Computed values

DFT-PBEsol gives RbO2Cl in Cmcm (+3.6% shear strain between [001] and [100]) (remark: without LO-TO splitting) an ω$_{max}$(Γ) of 804 cm^-1.
DFT-HSE06 predicts that Zn$_2$AuTi in Fm$\bar{3}$m, no. 225 has a lowest zone-centre optic mode frequency (negative when imaginary) of 118.4 cm^-1.
DFT-HSE06 predicts that tungsten diarsenide in C2/m, no. 12 (+1% uniaxial strain along [010]) has a calculated energy gap of 0.0 eV.
Experimentally, TiS (R-3m) has a volume of 14.86 Å³/atom (diffraction). HISS predicts that titanium(II) sulfide in P$\bar{6}$2m, no. 189 has a volume per atom of 16 Å^3/atom.
DFT-PBEsol predicts that AlBNP in Pmc2$_1$, no. 26 (-1.5% biaxial strain in the (100) plane) has a volume per atom of 11 Å^3/atom.
DFT-PBEsol gives GaIn$_2$Ag in Cm, no. 8 a transverse sound velocity v$_t$ of the polycrystalline aggregate of 1.303 km/s and a Debye temperature (elastic) of 158.8 K.
PBEsol+D3(BJ)-ATM predicts that CdBeO$_2$ in P$\bar{4}$m2, no. 115 (remark: without LO-TO splitting) has an ω$_{max}$(Γ) of 710 cm^-1.
DFT (LDA) predicts that La5YAu4Cd2 in I4mm has a density of electronic states g(E) within roughly 0.4 eV on either side of the Fermi level of 0.979 states/eV per atom.